Simulation summary

1:2 ordered perovskite barium magnesium tantalate by PBEsol => ΔHf -3.11 eV atom⁻¹
trigonal SrHfTeO6 (P312, no. 149), using the SrPtTeO6 cell parameters by PBEsol => incompressibility 113 GPa
Hf2SnS5Se (P3m1), +3% biaxial strain in the (0001) plane by TASK => effective mass of electrons 0.63 m_0
monoclinic Y2O3 (C2/m), at 5 GPa by PBEsol => average volume per atom 13.1 Å³ per atom [experimental value: Y2O3 (Ia-3) at ambient pressure: volume = 14.91 Å³/atom (diffraction)]
monoclinic In2Al3N5 (C2/m, no. 12) by TM => calculated direct band gap 2.499 eV
monoclinic NiPt (P2/m, no. 10) by PBEsol => calculated band-gap energy 0.00 eV [experimental value: Pt0.5Ni0.5 (alloy, disordered fcc, Fm-3m): band gap = 0 eV (a metal, no gap)]
monoclinic antimony pentaselenide (Sb2Se5) (C2/m, no. 12), using the As2Se5 cell parameters by rev-vdW-DF2 => DOS near EF (about ±0.2 eV) 0.170 states/eV per atom
hexagonal ScNi5 (P6/mmm, no. 191), sheared by +2.25% between the [1-100] and [11-20] axes by PBEsol => DOS near EF (about ±0.2 eV) 1.054 states/eV per atom, spin polarization near the Fermi level -16.67 %, largest on-site spin moment 0.310 Bohr magnetons, strain energy Es 1.593 meV/atom, shear component of the stress tensor 1.818 GPa
Sn4Ge3Si3 (Imm2), -3% biaxial strain in the (001) plane by LDA => average volume per atom 24.3 Å³ per atom
tetragonal RuFe3Zn4 (P4/mmm, no. 123) by PBEsol+DMFT => maximum dynamically screened moment of a d shell in the paramagnetic state 2.075 Bohr magnetons, maximum instantaneous local moment of a d shell 2.400 Bohr magnetons
HfSnO4 (P-4m2) by PBEsol => average volume per atom 11.2 Å³ per atom
tetragonal Pd4Cu3Pb (I4/mmm, no. 139) by r²SCAN => mass per unit volume 11.62 g/cc, avg. NN distance rNN 2.644 Å, cell length a 4.105 Å, unit-cell edge length c 13.96 Å, average distance from the Pb site to its 14 nearest neighbors 2.922 Å
tetragonal LaNiRhSn2 (P4/nmm, no. 129), (001) biaxial strain, ε∥ = -4.5%, ε⊥ = 0 by r²SCAN => avg. NN distance rNN 2.649 Å, minimum first-shell distance around Sn 2.452 Å, maximum first-shell Sn–neighbour separation r_max 2.574 Å
orthorhombic BaCu3O4 (Cmmm, no. 65), uniaxial strain ∥ [100]: -2.25%, transverse dimensions constant by PBEsol => DOS near EF (about ±0.2 eV) 0.333 states/eV per atom, spin polarization near the Fermi level 1.97 %, uniaxial stress (tension positive) -6.283 GPa
monoclinic silica (SiO2) (P21, no. 4), sheared by +1.5% between the [100] and [010] axes by r²SCAN+D3(BJ) => effective mass of electrons 0.54 m_0 [experimental value: SiO2 (amorphous): electron mass = 0.5 m_e (film, tunnelling effective mass, thermally grown thin oxide, Fowler-Nordheim tunnelling)]
rhombohedral In6AlAs6Sb (R3m, no. 160) by r²SCAN => cell length a 4.320 Å, unit-cell edge length c 74.34 Å, mass per unit volume 5.337 g/cc, avg. NN distance rNN 2.635 Å
Pb3AsClBr2 (P4/mmm) by PBEsol => ν (Hill average) 0.294, longitudinal acoustic velocity (polycrystalline average) 3.110 km/s, vt (polycrystal) 1.681 km/s, θD^el 176.8 K
monoclinic La2Mo2C3 (C2/m, no. 12), (100) biaxial strain, ε∥ = +3%, ε⊥ = 0 by optB88-vdW (remark: doubtful: the average over energy may be far from the value at the Fermi level itself, and can even change the other way) => DOS near EF (about ±0.2 eV) 0.468 states/eV per atom
tetragonal Hf4CuAl (P4/mmm, no. 123), using the Ti4CuAl cell parameters by r²SCAN => DOS near EF (about ±0.2 eV) 0.674 states/eV per atom
Rb3SeO4F (I4/mcm) by HSE06 => calculated band-gap energy 6.09 eV
tetragonal Ni9AuPb2 (P4/mmm, no. 123) by SevenNet-l3i5 (machine-learned potential) => lowest optical-branch frequency at the BZ center (negative for an imaginary mode) 65.88 cm^-1
triclinic C32H34N2O2S2 (P-1, no. 2) by r²SCAN+rVV10 (remark: doubtful) => reciprocal of the direction-averaged inverse hole effective mass 5.202 m_0
orthorhombic Nb3CrN3 (Immm, no. 71) by LDA => average volume per atom 10.7 Å³ per atom
cubic LaCoZn3 (Pm-3m, no. 221) by WC => DOS near EF (about ±0.2 eV) 0.770 states/eV per atom, largest on-site spin moment 0.000 Bohr magnetons
monoclinic C12F8N4S2 (C2/m, no. 12) by r²SCAN+rVV10 => average volume per atom 12.3 Å³ per atom
monoclinic SbAsTe3 (Pm, no. 6), Pm chemical order, 67% hetero-pairs by Hartree-Fock (remark: doubtful: it includes the strain energy of another functional's geometry) => relative energy vs. P21/m ordering -29.04 meV/atom
tetragonal ZrGa3 (I4/mmm, no. 139) by MS2 => average volume per atom 16.9 Å³ per atom [experimental value: volume = 17.21 Å³/atom (diffraction)]
trigonal Al4NPAs2 (P3m1, no. 156) by r²SCAN => mass per unit volume 3.331 g/cc, avg. NN distance rNN 2.215 Å, cell length a 3.763 Å, unit-cell edge length c 12.31 Å, avg. 1NN shell distance (Al site) 2.296 Å
tetragonal SrLaRu2Ge2 (P4mm, no. 99) by LDA => average volume per atom 21.3 Å³ per atom
hexagonal SrCuGa (P63/mmc, no. 194) by HSEsol (remark: without LO-TO splitting) => top zone-centre optical mode 175 cm^-1
cubic MgZn3Te4 (P-43m, no. 215) by PBEsol => reciprocal of the direction-averaged inverse hole effective mass 0.226 m_0, polycrystalline shear modulus in the Voigt-Reuss-Hill approximation 19.43 GPa, E_VRH 51.12 GPa, elastic tensor component C11 63.03 GPa, elastic tensor component C12 37.59 GPa
tetragonal Ba2Au6SiGe (P4mm, no. 99) by r²SCAN => DOS near EF (about ±0.2 eV) 0.469 states/eV per atom